{"formula": "MnCrTe2", "sg": "P-3m1, No. 164", "xc": "r²SCAN", "formation enthalpy [eV/atom]": -0.42}
{"formula": "Eu2Al3Sn3", "sg": "Pmmm, No. 47", "xc": "r²SCAN", "formation enthalpy [eV/atom]": -0.34}
{"formula": "GdPt8", "sg": "I4/mmm, No. 139", "xc": "PBE", "formation enthalpy [eV/atom]": -0.38}
{"formula": "wurtz-kesterite copper zinc silicon sulfide", "case": "without spin polarization", "xc": "r2SCANh", "formation enthalpy [eV/atom]": -0.73}
{"formula": "LiCoO2 (lithium cobalt oxide)", "sg": "C2/m, No. 12", "xc": "r²SCAN", "formation enthalpy [eV/atom]": -1.63, "measured": "LiCoO2 (R-3m): formation enthalpy = -679.6 kJ/mol (powder, 300 K)"}
{"formula": "NiBO3", "sg": "R-3, No. 148", "xc": "r²SCAN", "formation enthalpy [eV/atom]": -1.77}
{"formula": "ordered Cs0.5Li0.5NbO3", "sg": "P-3, No. 147", "xc": "r2SCAN+rVV10", "formation enthalpy [eV/atom]": -2.75}
{"formula": "CdFeF4", "sg": "P2/c, No. 13", "xc": "r2SCAN+U", "formation enthalpy [eV/atom]": -2.49}
{"formula": "Ni2Zr3S6", "sg": "R3, No. 146", "xc": "r²SCAN", "formation enthalpy [eV/atom]": -1.50}
{"formula": "Na2RuTaO6", "sg": "P2_1/m, No. 11", "xc": "r²SCAN", "formation enthalpy [eV/atom]": -2.14}
{"formula": "Na7Li", "sg": "Fm-3m", "xc": "r²SCAN", "formation enthalpy [eV/atom]": 0.02}
{"formula": "CdNi4Mn7F24", "sg": "P2", "xc": "r2SCAN+U", "formation enthalpy [eV/atom]": -2.69}